Computed values

- AuGaPAs [R3m]: DFT (PBE) electronic density of states near the Fermi level (within about 0.2 eV) 0.403 states/eV per atom, average v_F 6.123 10⁵ m/s
- TaNb [#67]: SevenNet-0 (machine-learned potential) (remark: without LO-TO splitting) highest phonon wavenumber at q = 0 (without LO–TO splitting) 140 1/cm
- SnSi7 [#215], neutral Sn-site vacancy, 32-atom cell, Sn-rich: AM05 (remark: doubtful: it includes the strain energy of another functional's geometry) formation energy 3.27 eV
- Hf4CN [Cmmm], (100) surface, 11.4 Å film: DFT (PBE) γ_surf 2.36 J/m2
- Zr2Ni2In [P4/mbm], (100) surface, 7.1 Å film: MACE-MPA-0 (machine-learned potential) γ_surf 1.70 J/m2
- SnSiO4 [Pmn21]: PBEsol+D3(BJ) (remark: doubtful: it includes the strain energy of another functional's geometry) ΔH_f -2.19 eV/atom
- Hg2AsI (11-20) [#160], 4.4 Å film: MACE-MPA-0 (machine-learned potential) γ_surf 0.03 J/m2
- Te2GeO6 [P21/c]: SevenNet-0 (machine-learned potential) average volume per atom 15.6 Å³/atom [lab value: volume = 14.81 Å³/atom (293 K, diffraction)]